DFT results

We ran AM05 on Co1 Cu1 Ge1 Si1 (space group Pmc21) (-1.2% strain applied along the [010] axis) and found that its calculated band gap is 0.00 eV. We ran GGA-PBE on In2SbAs (space group P-4m2) (+3% biaxial strain in the (001) plane) and found that its mean in-plane stress, positive in tension is 1.577 GPa. When MnFePtNi (space group Pmmm) (+1.5% biaxial strain in the (001) plane) is calculated with GGA-PBE, the density of states within about 0.2 eV of the Fermi level is 1.088 states/eV per atom, the mean Fermi velocity is 2.926 10⁵ m/s, the spin polarisation near the Fermi level is -42.20 %, the largest spin moment on one atom is 3.369 μB, the energy relative to the unstrained cell is 3.374 meV/atom and the mean in-plane stress, positive in tension is 2.680 GPa. When V3Fe3Sn2 (space group P-6m2) (+4.5% uniaxial strain along [0001]) is calculated with PET-OMat-S (machine-learned potential), the volume is 15.1 Å³/atom. We ran DFT-LDA on C1 Zr1 (space group P63mc) (remark: doubtful) and found that its density of states within about 0.2 eV of the Fermi level is 0.074 states/eV per atom. When O3 Sc1 Ti1 (space group R3c) is calculated with DFT-LDA, the net magnetic moment is 0.05 μB/atom. We ran r²SCAN on CaCu5-type YCu5 (space group P6/mmm) (-1.5% biaxial strain in the (0001) plane) and found that its calculated band gap is 0.00 eV. When Br4 P4 V5 (space group Cm) (under biaxial strain of +2% in the (001) plane) is calculated with GGA-PBE, the density of states within about 0.4 eV of the Fermi level is 0.599 states/eV per atom, the energy relative to the unstrained cell is 3.770 meV/atom and the mean in-plane stress, positive in tension is 1.621 GPa. We ran BLYP on Al3 Bi1 O6 (space group R3) and found that its mean electron effective mass is 0.67 m_e. We ran PBE+D3(BJ) on In1 P1 (+3.6% shear deformation between [110] and [001]) (remark: without LO-TO splitting) and found that its highest zone-center phonon frequency is 302 cm-1. Measurements on unstrained In1 P1 (zinc blende, F-43m) find a highest zone-centre phonon of 305 cm⁻¹ (single crystal, 300 K, Raman scattering). When SiGeC14 (space group Imm2) (+3% biaxial strain in the (001) plane) is calculated with GFN1-xTB (tight binding), the volume is 7.4 Å³/atom. When C1 Ge1 Si1 Sn1 (space group Pmm2) is calculated with SCAN, the density of states within about 0.2 eV of the Fermi level is 0.255 states/eV per atom and the mean Fermi velocity is 8.703 10⁵ m/s. When O4 Sc1 Ta1 (space group P-4m2) (at p = 4.5 GPa) is calculated with PET-OMat-S (machine-learned potential), the volume is 10.6 Å³/atom. When Al2 Ga1 Sb3 (space group Imm2) is calculated with r²SCAN, the volume is 29.3 Å³/atom. We ran HSE on Al3 As2 Sb1 (space group P3m1) and found that its calculated band gap is 1.37 eV. We ran GGA-PBE on Ba1 Cd1 Cl2 F2 (space group R-3m) and found that its formation energy is -2.07 eV/atom.